When ScTaO4 (I-4m2) is calculated with MACE-MPA-0+D3(BJ) (machine-learned potential), the elastic constant C44 is 38.43 GPa, the Poisson's ratio (Hill average) is 0.354, the longitudinal speed of sound in a polycrystal is 6.384 km/s, the transverse speed of sound in a polycrystal is 3.038 km/s and the elastic Debye temperature is 429.4 K. We ran PET-OMat-S (machine-learned potential) on HfSiO₄ (Cmmm, orthorhombic) (+1.5% strain along [001], no Poisson relaxation) and found that its energy relative to the unstrained cell is 3.420 meV/atom and its uniaxial stress, positive in tension is 6.919 GPa. We ran PET-MAD-S 1.6 (machine-learned potential) on CsRbSnF6 (P3m1) and found that its bulk modulus is 28 GPa. We ran GGA-PBE on Sn₂SbNbO₆ (Pmm2, orthorhombic) (remark: doubtful) and found that its hole mass (harmonic mean over directions) is 2.072 m_e. When a sheet of NbSe2 is calculated with GFN1-xTB (tight binding) (remark: without LO-TO splitting), the highest zone-center phonon is 267 cm-1. When RuAsP (Pmn2₁, orthorhombic) (uniaxial [001] strain of -0.75%) is calculated with GGA-PBE, the volume is 15.9 Å³/atom. When In₄TeSe₂S (R3m, rhombohedral) (-2.25% biaxial strain in (0001), no Poisson relaxation) is calculated with MACE-MPA-0+D3(BJ) (machine-learned potential), the energy relative to the unstrained cell is 7.746 meV/atom and the mean in-plane stress, positive in tension is -1.917 GPa. When VLaSrO₄ (Aem2, orthorhombic) is calculated with PBE+U, the magnetic moment is 0.29 μB/atom. When H (Cmmm) (+2.25% shear strain between [010] and [100]) is calculated with GW (G₀W₀@LDA), the calculated smallest direct gap is 14.71 eV. Experiment gives unstrained H2 (P63/mmc) a band gap of 14.5 eV (vacuum-ultraviolet absorption). We ran GGA-PBE on rock-salt BiSc (Fm3̄m, cubic) and found that its density of states within about 0.2 eV of the Fermi level is 0.199 states/eV per atom and its mean Fermi velocity is 6.032 10⁵ m/s. We ran GGA-PBEsol on Nb₂MgO₆ (P4₂/mnm, tetragonal) and found that its volume is 11.3 Å³/atom. Experimentally, Nb2MgO6 (Pbcn) has a volume of 11.31 Å³/atom (diffraction). We ran HSE06@PBE on rock-salt CsI (+3% biaxial strain in (001), no Poisson relaxation) and found that its calculated band gap is 4.78 eV. When unstrained CsI (B2 (CsCl-type), Pm-3m) is measured, the band gap is 6.3 eV.